Calculated properties

C28H10F8Te4 [P21/c] was studied in MS-B86bl, where its calculated smallest direct gap equals 1.580 eV.
Sc4N2Te3 [Pnma, orthorhombic] (-3% uniaxial strain parallel to [100]) was studied in r2SCANh, where its calculated smallest direct gap equals 1.875 eV.
Within r2SCAN+rVV10, C2Cl4N3P [Cmcm] (at 1.5 GPa) is found to have a calculated smallest direct gap of 3.814 eV.
When Mg0.5Zn0.5O (alloy, P63mc) is measured, the band gap is 4.5 eV (film). Within HSE06 hybrid DFT, ordered Mg0.5Zn0.5O [C2/m, monoclinic] (pressurized to 4 GPa) is found to have a calculated smallest direct gap of 4.204 eV.
Pb4GaTaO8 [Cmmm, orthorhombic] (pressurized to 2 GPa) was studied in OFR2, where its calculated smallest direct gap equals 1.813 eV.
Pb3Zn4Te7 [Cm, monoclinic] was studied in M05-2X, where its calculated smallest direct gap equals 3.541 eV.
MgZn3STe3 [R3m, rhombohedral] was studied in HSE06 hybrid DFT, where its calculated smallest direct gap equals 1.588 eV.
Within HSE06 hybrid DFT, Al6MoO12 [R-3, rhombohedral] is found to have a calculated smallest direct gap of 3.810 eV.
Li6Pb4TaNbN8 [C2, monoclinic] (lattice fixed to that of Li6Ba4TaNbN8) was studied in LC-ωPBE, where its calculated smallest direct gap equals 6.709 eV and its median energy of the optical transitions equals 10.38 eV.
Sc2Si4O11 [P-1, triclinic] (+0.8% uniaxial strain parallel to [100]) was studied in HSE06+D3(BJ), where its calculated smallest direct gap equals 6.013 eV.
FeGaAl [I4mm, tetragonal] was studied in HSE06 hybrid DFT, where its calculated smallest direct gap equals 1.502 eV.
Cs3KPd2H4 [Amm2, orthorhombic] (lattice fixed to that of Cs3RbPd2H4) was studied in HSE06 hybrid DFT, where its calculated smallest direct gap equals 1.805 eV.
Within GW (G₀W₀@r2SCAN), MgZrS2 [P6_3/mmc, hexagonal] is found to have a calculated smallest direct gap of 1.507 eV.
GaBN2 [P3m1, trigonal] (ε_biax = -1% in the (0001) plane) was studied in DSH, where its calculated smallest direct gap equals 5.174 eV.
HfSiGe2O8 [C2/m, monoclinic] was studied in HSE06 hybrid DFT, where its calculated smallest direct gap equals 4.368 eV.
BiInSe3 [R3m] was studied in HISS+SOC, where its calculated smallest direct gap equals 0.928 eV and its hole mass (harmonic mean over directions) equals 0.383 m_e.
CaMg5As4 [P-3m1] was studied in DFT-LDA, where its calculated smallest direct gap equals 1.264 eV.
PX-phase PbTiO3 (-2.4% uniaxial strain parallel to [001]) was studied in DFT (PBEsol), where its calculated smallest direct gap equals 2.329 eV.
Experiment gives C4H10N2O4 (P212121) an optical gap of 5.1 eV (single crystal, UV-vis absorbance and diffuse reflectance edge). Within DD-r2SCANH, C4H10N2O4 [P2_12_12_1, orthorhombic] is found to have a calculated smallest direct gap of 9.228 eV.
Within r2SCAN+D3(BJ), RuN3O3Br [P6_3mc, hexagonal] is found to have a calculated smallest direct gap of 1.316 eV.
Li3CrO3H3 [R3, rhombohedral] was studied in TASK, where its calculated smallest direct gap equals 2.144 eV.
BaCaPH [P6_3mc, hexagonal] was studied in r2SCAN meta-GGA, where its calculated smallest direct gap equals 2.081 eV.
CsHgTlCl6 [P312] (+1% uniaxial strain along [11-20]) was studied in HSE06 hybrid DFT, where its calculated smallest direct gap equals 3.374 eV, its energy relative to the unstrained cell equals 0.045 meV/atom and its uniaxial stress, positive in tension equals 0.046 GPa.
Within HSE06+D3, ordered Cd0.5Zn0.5O [Pmmm, orthorhombic] (pressurized to 8 GPa) is found to have a calculated smallest direct gap of 1.697 eV.
KNaBeGeCl6 [R3, rhombohedral] was studied in DFT-LDA, where its calculated smallest direct gap equals 4.162 eV.
Within HSE06 hybrid DFT, CsK2Cu3C6 [C2/m, monoclinic] is found to have a calculated smallest direct gap of 3.241 eV and a hole mass (harmonic mean over directions) of 1.028 m_e.
When unstrained Ca3SiO (Imma) is measured, the band gap is 0.87 eV (powder, diffuse reflectance). Ca3SiO [Imma, orthorhombic] (ε_biax = -1.5% in the (010) plane) was studied in HSE03, where its calculated smallest direct gap equals 0.324 eV.
Na2Se5 [C2/m, monoclinic] (shear strain of +1.5% between the [001] and [010] directions) was studied in r2SCAN meta-GGA, where its calculated smallest direct gap equals 1.009 eV.
Within DFT-LDA, scotlandite (PbSO3) is found to have a calculated smallest direct gap of 3.121 eV.
Measurements on unstrained LiAlSe2 (Pna21) find a band gap of 3.6 eV (powder, optical band gap). LiAlSe2 [I-42d, tetragonal] (-2.4% uniaxial strain parallel to [100]) was studied in DFT (PBEsol), where its calculated smallest direct gap equals 2.930 eV.
Within RS-DDH, C2H6Cl5TaTe [Cmc21] (at 3 GPa) is found to have a calculated smallest direct gap of 3.253 eV.
Experimentally, BiOI (P4/nmm) has a smallest direct gap of 1.94 eV (298 K, optical absorption). Within RS-DDH, tetragonal BiOI [P4/nmm, tetragonal] is found to have a calculated smallest direct gap of 2.486 eV.